DFT results

defect chalcopyrite ZnGa2S4 (I-4) / HSE06@PBE / computed VBM–CBM gap: 3.47 eV
monoclinic hafnia / PBE0@PBE / computed VBM–CBM gap: 6.52 eV; vs experimental value: band gap = 6.0 eV (monoclinic, approximate)
tetragonal Ti3Hf2C2N3 (I4/mmm) / LDA / computed VBM–CBM gap: 0.00 eV
rhombohedral PbSiAsSb (R3m) / HSE06@PBE / computed VBM–CBM gap: 0.58 eV
monoclinic CdMnTe2 (Cm), +3.6% uniaxial strain along [010] / LDA / computed VBM–CBM gap: 0.87 eV; vs experimental value: unstrained CdMnTe2 (alloy, F-43m): band gap = 2.2 eV (293 K, optical absorption edge)
trigonal SnSi5C6 (P3m1), +3% uniaxial strain along [0001] / GFN1-xTB (tight binding) / computed VBM–CBM gap: 1.79 eV
orthorhombic PbZrO3 (PZO) (Amm2) / HSE06 / computed VBM–CBM gap: 3.69 eV
MoW3Se6Te2, sheet, +1% uniaxial strain in its plane, at right angles to a shortest lattice vector / r2SCAN / computed VBM–CBM gap: 1.51 eV
rock-salt lithium bromide (Fm-3m) / GW (G₀W₀@PBE) / computed VBM–CBM gap: 7.44 eV; vs experimental value: band gap = 7.6 eV (NaCl structure)
alpha-Zr2N2S / PBE / computed VBM–CBM gap: 0.60 eV; vs experimental value: Zr2N2S (P63/mmc): optical gap = 2.9 eV (film, nanostructure, 99 nm, ellipsometry)
orthorhombic ordered Ti0.5Hf0.5WSi2 (Pmm2) / LDA / computed VBM–CBM gap: 0.00 eV
CuInO2 (P63/mmc), on the lattice of CuGaO2 / HSEsol / computed VBM–CBM gap: 2.35 eV
orthorhombic GeSiCSn (Pmn21), +2% uniaxial strain along [001], other dimensions held / PBEsol / computed VBM–CBM gap: 0.00 eV
HfTi2ZrSi4 (Pmmm), on the lattice of HfTi2VSi4 / LAK / computed VBM–CBM gap: 0.00 eV
NaFeN (P63mc), -1% biaxial strain in the (10-10) plane / LDA / computed VBM–CBM gap: 0.24 eV
cubic indium phosphide (F-43m) / r2SCAN / computed VBM–CBM gap: 0.85 eV; vs experimental value: band gap = 1.3 eV (300 K)
hexagonal ordered W0.5Mo0.5Se2 (P-6m2), +1.5% biaxial strain in the (0001) plane / GW (G₀W₀@PBE) / computed VBM–CBM gap: 1.16 eV; vs experimental value: W0.5Mo0.5Se2 (monolayer, P63/mmc): optical gap = 1.63 eV (monolayer, 12 K, photoluminescence)
orthorhombic BeS2 (Cccm), +4.5% biaxial strain in the (001) plane, other dimensions held / PBE+D3 / computed VBM–CBM gap: 0.92 eV
TiSi5N8 (I-4) / HSE06 / computed VBM–CBM gap: 4.26 eV
hexagonal Ga2PCl (P-6m2) / PBE0@PBE / computed VBM–CBM gap: 2.09 eV
MoW3S6Se2 (Cm), -0.8% uniaxial strain along [001] / rev-vdW-DF2 / computed VBM–CBM gap: 0.78 eV
Au2CuSn (P4mm) / r2SCAN / computed VBM–CBM gap: 0.00 eV
NiZnO2 (Cm) / SCAN (remark: not the ground state) / computed VBM–CBM gap: 0.00 eV
cubic IrAs3 (iridium triarsenide) (Im-3) / SCAN / computed VBM–CBM gap: 0.23 eV
rhombohedral Co2PtCu4 (R3m), -3.6% biaxial strain in the (0001) plane / PBEsol / computed VBM–CBM gap: 0.00 eV
SnO2 (P42/nmc) / GW (G₀W₀@LDA) / computed VBM–CBM gap: 1.61 eV; vs experimental value: SnO2 (P42/mnm): band gap = 3.6 eV (n-type)
BiSbTe3, sheet / LDA / computed VBM–CBM gap: 0.70 eV
SnSiO4 (P21), at 7.5 GPa / HSE06@PBE / computed VBM–CBM gap: 4.21 eV
rhombohedral ordered InP0.8As0.2 (R3m), +6.75% shear strain between [0001] and [1-100] / HSE06 / computed VBM–CBM gap: 0.93 eV
NaV2O5 (Pmmn), started as Pmn21 / r²SCAN0 / computed VBM–CBM gap: 2.04 eV; vs experimental value: optical gap = 0.9 eV (single crystal, 300 K, ellipsometry)
YNbO4 (P21/c), -0.5% biaxial strain in the (100) plane / LDA / computed VBM–CBM gap: 2.11 eV; vs experimental value: unstrained YNbO4 (monoclinic fergusonite, C2/c): band gap = 4.55 eV (powder, UV-vis diffuse reflectance)
orthorhombic SiO2 (silica) (P212121) / PBE+D3 / computed VBM–CBM gap: 5.57 eV; vs experimental value: SiO2 (phase not stated): band gap = 9.0 eV (300 K)